zinc-blende BeSe in F-43m, +1.5% shear strain between [001] and [110] / DD-RSH-CAM / calculated band gap: 3.87 eV; vs experimental value: unstrained BeSe (adamantine, F-43m): band gap = 4.3 eV (300 K)
ordered Na₀.₇₅Li₀.₂₅HSe in P1 / PBEsol / calculated band gap: 2.53 eV
C40 chromium disilicide in P6₂22 / r²SCANh / calculated band gap: 1.20 eV; vs experimental value: band gap = 0.35 eV
In₇P₂As₂Sb₃ in R3m, under uniaxial strain of -1.2% in the [0001] direction / PBEsol / calculated band gap: 0.00 eV
PdCu₄ in I4/m, under uniaxial strain of +0.75% in the [001] direction / HSE06 / calculated band gap: 0.00 eV
Tl₄InBr₃I₂ in C2/m / DD-RSH-CAM+SOC / calculated band gap: 2.64 eV
B2 titanium aluminide in Pm-3m / r²SCAN+SOC / calculated band gap: 0.00 eV; vs experimental value: TiAl (phase not stated): band gap = 0 eV (metallic, no gap)
Cu₃Sn in I4/mmm, with the lattice vectors of Cu₃Ge / PBEsol / calculated band gap: 0.00 eV; vs experimental value: unstrained Cu3Sn (Cmcm): band gap = 0 eV (metallic, no gap)
Lu₂RhNi₃ in R-3m / HSE06 / calculated band gap: 0.00 eV
rock salt tin monophosphide in Fm-3m / SG4 / calculated band gap: 0.00 eV
SnSi₄Ge₂C in Pm, +2% equibiaxial strain in (001), other strain components zero / PBEsol / calculated band gap: 0.00 eV
AuSeCl in P-1 / HSE06+D3(BJ) / calculated band gap: 1.17 eV
ZrHfGeS₆ in P3m1 / evGW0@r²SCAN / calculated band gap: 1.46 eV
BeSe₂ in Pa-3 / HSE06 / calculated band gap: 1.66 eV
InGa₂S₂Se in Cm / HSE06+D3(BJ) / calculated band gap: 2.11 eV
Cu₃InGa₂Te₆ in Cm / HSEsol / calculated band gap: 0.00 eV